First-principles data

Formula  Space group  Case  measured  Functional  Remark  Computed band gap [eV]
MoSiC2  P3m1  +3% biaxial strain in the (10-10) plane  -  GGA-PBEsol  -  0.00
ordered Cd₀.₅Zn₀.₅Se  No. 156  -  Cd0.5Zn0.5Se (alloy, F-43m): band gap = 2.1 eV (experimental value quoted from Adachi's 2009 compilation)  HSE06@PBE  -  1.58
Na5Cl4Br  R-3m  -1.2% biaxial strain in the (0001) plane  -  LDA  -  4.06
TiZr₃Hf₂N₆  No. 8  biaxial ε_∥ = +1.5%, (001) plane  -  GGA-PBE  -  0.00
WTaZrC₃  No. 164  uniaxial [1-100] strain of -1.6%  -  GGA-PBE  -  0.00
ordered Hf₀.₇₅Zr₀.₂₅O₂  No. 1  -  -  HSE06@PBE  -  6.08
GaCsO₂  No. 227  pressure: 5 GPa  -  HSE06@PBE  -  5.21
ordered In₀.₅Al₀.₅N  No. 31  +3% equibiaxial strain in (001), other strain components zero  In0.5Al0.5N (alloy, wurtzite, P63mc): optical gap = 2.56 eV (film, sputtered on sapphire, degenerate n-type 10^20-10^21 cm-3, Burstein-Moss shifted)  GGA-PBE  -  0.82
GeSi3  P3  -  -  mBJ  -  1.09
GaYN₂  No. 156  -  -  GW (G0W0@PBE)  -  1.54
ordered Ga₀.₅Al₀.₅As  No. 8  +2% equibiaxial strain in (001), other strain components zero  -  r²SCAN  -  1.08
ScNaO₂  No. 141  pressure: 1.5 GPa  -  HSE  -  5.33
ordered Ge₀.₃₇₅Si₀.₆₂₅  No. 6  uniaxial [100] strain of -1.6%  -  GGA-PBE  doubtful: the gap is so narrow that the bands may be crossed or inverted  0.12
K4PbO4  P-1  at 0.5 GPa  -  r²SCAN  -  2.23
Li2Ba2Cd3Sn3  Cm  -2.25% biaxial strain in the (100) plane, other dimensions held  -  GGA-PBEsol  -  0.00
CdGa2S4  Fd-3m  -  CdGa2S4 (defect chalcopyrite, I-4): band gap = 3.44 eV (298 K)  HSE  -  2.54